1. (001)-oriented TaSTe surface (I-4m2, #119), 5.2 Å film: r2SCAN meta-GGA calculated band gap 0.0 eV
2. W3S4Se2 (P3m1, #156), I on the S site (site 2 of 4), 1 in 16: PBE+D3(BJ) lattice constant a 3.204 Å, lattice constant c 18.77 Å, mean distance from the doped site to its 3 nearest neighbours 2.799 Å, change in volume per atom 2.133 %
3. HfTi2VO8 (Cm): DFT (PBE) formation energy -3.0 eV/atom
4. ordered NiGe0.5Si0.5 (Pmc21, #26): DFT (PBEsol) formation energy -0.5 eV/atom
5. ordered Zr0.75Hf0.25Se2 (Pmm2, #25), free-standing 2D crystal, 1 layer: PBE+D3(BJ) mean distance to the nearest neighbour 2.596 Å, height between the outermost atoms 6.043 Å, lattice constant a 3.750 Å, lattice constant b 10.63 Å
6. (010)-oriented GeSi2N4 surface (P21/m, #11), 5.9 Å film: PBE0@PBE ionization energy 7.5 eV
7. Sb2Se2Te (R3m, #160), Bi on the Te site, 1 in 7: r2SCAN+D3(BJ) lattice constant a 4.105 Å, lattice constant c 29.50 Å, mean distance from the doped site to its 3 nearest neighbours 2.989 Å, change in volume per atom -0.352 %
8. ordered Mg0.5Zn0.5SnO3 (R3, #146): PBE+D3(BJ) (remark: doubtful: it includes the strain energy of another functional's geometry) formation energy -1.9 eV/atom
9. TaNbCN (P3m1, #156), neutral missing Nb atom, 36-atom cell, from the pure elements: r2SCAN meta-GGA (remark: doubtful: it includes the strain energy of another functional's geometry) formation energy 4.1 eV
10. ZnO, thin film exposing the (10-10) face, about 14 Å thick, with Ni for the outermost Zn: DFT (PBE) electron affinity 5.4 eV
11. (100)-oriented theta-Al2O3 surface, 5.8 Å film: HSEsol ionization energy 8.3 eV
12. ordered Sn0.5Ge0.5HfO4 (P2, #3): r2SCAN meta-GGA (remark: doubtful) hole mass (harmonic mean over directions) 1.842 m_e
13. 2H-MoSe2, neutral native Se interstitial, 24-atom cell: rev-vdW-DF2 (remark: doubtful) net spin moment of the cell 0.215 μB, largest spin moment on one atom 0.064 μB
14. (11-20)-oriented ScCu2N2I surface (P-6m2, #187), 9.7 Å film: r2SCAN meta-GGA mean distance to the nearest neighbour 2.105 Å, distance between the film's outermost nuclei 9.748 Å, shortest distance between two atoms 1.913 Å
15. MoW2SeS5, free-standing 2D crystal: DFT (PBEsol) (remark: doubtful) ionization energy 5.5 eV
16. Zr2Ir (I4/mcm, #140), Si on the Ir site, 1 in 8: DFT-LDA (remark: doubtful: it includes the strain energy of another functional's geometry) substitution energy -0.2 eV
17. PdTaNbS6 (Cm, #8), free-standing 2D crystal, 1 layer: DFT (PBEsol) (remark: doubtful: it includes the strain energy of another functional's geometry) formation energy -0.9 eV/atom
18. (010)-oriented ordered Ga0.5Al0.5 surface (Cm, #8), 5.9 Å film: DFT (PBEsol) surface energy 0.9 J/m2
19. MnCoNi2 (Pmmm, #47): DFT-LDA (remark: not the ground state) net magnetic moment 1.4 μB/atom
20. ordered PbS0.5Se0.5 (P2/m, #10), neutral missing Pb atom (site 2 of 4), 24-atom cell: DFT (PBEsol) mean outward shift of the defect site's first shell of neighbours 0.105 Å, largest shift of a host atom 0.173 Å
21. β-SbO2: DFT (PBEsol) volume 13 Å³/atom; vs measured: volume 12.66 Å³/atom (diffraction)
22. NbSi2, thin film exposing the (0001) face, about 9 Å thick, with Mo for the outermost Nb: DFT (PBEsol) density of states within about 0.2 eV of the Fermi level 0.640 states/eV per atom
23. AuAg3 (C2/m, #12): DFT (PBE) (remark: doubtful: it includes the strain energy of another functional's geometry) formation energy 0.0 eV/atom
24. TiGeSi (C2/c), (001) surface, 4.3 Å film: PET-OMAD-S (machine-learned potential) surface energy 1.7 J/m2